Simulation summary

- cubic SnPtGe [F-43m, no. 216]: r²SCAN formation enthalpy -0.3 eV/atom
- tetragonal Hf3NbRu2Zn2 [I4mm, no. 107]: PET-OMAD-S (machine-learned potential) formation enthalpy -0.3 eV/atom
- tetragonal Zr2PdAs3 [P-4m2, no. 115]: r²SCAN formation enthalpy -0.9 eV/atom
- hexagonal MgZrAg [P63/mmc, no. 194]: HSE06 formation enthalpy 0.0 eV/atom
- monoclinic TaPtSe3Te [Cm, no. 8]: SCAN+rVV10 formation enthalpy -0.5 eV/atom
- rhombohedral AgSn2 [R-3m, no. 166]: LDA+SOC formation enthalpy 0.0 eV/atom
- monoclinic Ca3Y2ScPt6 [C2, no. 5]: PBEsol formation enthalpy -1.0 eV/atom
- orthorhombic ordered Ti0.5Zr0.5O2 [Pmc21, no. 26]: SCAN (remark: doubtful: it includes the strain energy of another functional's geometry) formation enthalpy -3.5 eV/atom; vs observed: ZrTiO4 (alloy, Pbcn): formation enthalpy = -2024 kJ/mol (298 K, oxide-melt solution calorimetry)